First-principles data

hybrid DFT (HSE06) gives CuInSi2O6 (R3, no. 146) a theoretical Eg^dir of 2.453 eV.
mBJ predicts that PbSnMgTe3 (C2/m, no. 12) (C2-ordered, unlike-pair fraction 57%) (remark: doubtful: a label or description may not fit the structure that was computed) has a lowest photon energy hν with α ≥ 10 μm⁻¹ of 1.376 eV, an optical reflectance for 589 nm light of 50.31 %, a refractive index at 589 nm of 4.805, an imaginary refractive index (589 nm) of 2.233, a refractive index at 193 nm of 1.457 and an imaginary refractive index (193 nm) of 1.983.
OFR2 predicts that LaOs2Zn2C (P4/mmm) has a theoretical band gap of 0.00 eV.
hybrid DFT (HSE06) gives LiCd2GaS4 (I-4, no. 82) a CBM effective mass of 0.23 m_0.
DFT (r2SCAN) predicts that Cr4Al3 (I4/mmm, no. 139) ((001) plane strained biaxially by -0.8%) (remark: doubtful) has an average volume per atom of 13.3 Å^3/atom.
DFT (PBEsol) gives a two-dimensional structure of VI3 an electron affinity χ of 5.14 eV.
LAK predicts that Zn6GeO8 (Fm-3m) (at 6 GPa) has a DOS near EF (about ±0.4 eV) of 0.197 states/eV per atom.
DFT (LDA) predicts that ZrCo2Ga Heusler alloy ((001) plane strained biaxially by +1%) has an atomic orbital magnetic moment (most magnetic element) of 0.017 μB, a ΔE vs. the undeformed cell of 1.833 meV atom⁻¹ and an average in-plane stress (tensile positive) of 1.992 GPa.
rMS-RPBEl predicts that CoNiGe2Si2 (R3m, no. 160) (at p = 7.5 GPa) has a DOS near EF (about ±0.2 eV) of 0.186 states/eV per atom.
DFT (PBEsol) gives Fe4Co2PdNi (P4mm, no. 99) (at p = 2 GPa) a unit-cell parameter a of 2.662 angstrom, a length of lattice vector c of 12.89 angstrom, a D_calc of 9.207 g/cm3, a nearest-neighbor distance averaged over all atoms of 2.447 angstrom, a shortest Fe nearest-neighbour distance of 2.379 angstrom and a distance from iron to the furthest atom in its first coordination sphere of 3.008 angstrom.
PET-OMat-S (machine-learned potential) predicts that TaRh5 (Cmmm, no. 65) has an average volume per atom of 14.6 Å^3/atom.
vdW-DF2 predicts that PdSe (R-3m) has an average volume per atom of 22.8 Å^3/atom. Experimentally, PdSe (P42/mbc) has a volume of 19.50 Å³/atom (153 K, diffraction).
r2SCAN+rVV10 predicts that Ti6FeGa2 (P-62m, no. 189) has an average volume per atom of 15.7 Å^3/atom.
TASK predicts that Ta2Nb2SiP7 (P1, no. 1) has a DOS near EF (about ±0.4 eV) of 0.291 states/eV per atom.
TASK predicts that CrAu2 (Pnma, no. 62) (at p = 12 GPa) has a DOS near EF (about ±0.4 eV) of 0.397 states/eV per atom and a maximum spin magnetic moment on a single atom of 3.953 μB.
MACE-MPA-0 (machine-learned potential) gives La2OsRu2Ni (C2/m, no. 12) an average volume per atom of 18.6 Å^3/atom.
DFT (r2SCAN) gives CaCoAgSi2 (I-4m2, no. 119) a vt (polycrystal) of 3.445 km s⁻¹ and an elastic Debye temperature θD of 441.5 K.
PBE+U predicts that Sr3Ir2CrO9 (Cmcm, no. 63) has a heat of formation of -2.23 eV/atom.
DFT (r2SCAN) predicts that Ga2AlN2P (Imm2) (+0.5% biaxial strain in the (010) plane) has a distance from gallium to the furthest atom in its first coordination sphere of 2.035 angstrom and a lattice strain perpendicular to the (010) planes of -0.262 %.
DFT (LDA) gives UOsB4 (Cmmm, no. 65) (remark: doubtful: it includes the strain energy of another functional's geometry) a heat of formation of -0.46 eV/atom.
PET-OMat-S (machine-learned potential) predicts that Zn2P2O7 (P21/c) has a G_VRH of 37.13 GPa, an E_VRH of 94.85 GPa, a Hill-averaged Poisson ratio of 0.277, a polycrystalline longitudinal sound velocity of 5.531 km s⁻¹, a vt (polycrystal) of 3.071 km s⁻¹ and an elastic Debye temperature θD of 448.8 K.
DFT (LDA) predicts that Sc5CoGa4 (P4/mmm, no. 123) ((001) plane strained biaxially by -3%) has a DOS near EF (about ±0.2 eV) of 0.527 states/eV per atom, a spin polarisation near the Fermi level of 2.07 % and a maximum spin magnetic moment on a single atom of 0.471 μB.
r2SCAN+rVV10 gives FeRh2In (P4/mmm, no. 123) a net magnetic moment μ of 1.17 μB per atom.
DD-r2SCANH gives C6Al2Cl10N2S4 (P-1, no. 2) (uniaxial strain ε = +1% along [001]) a theoretical Eg^dir of 2.534 eV.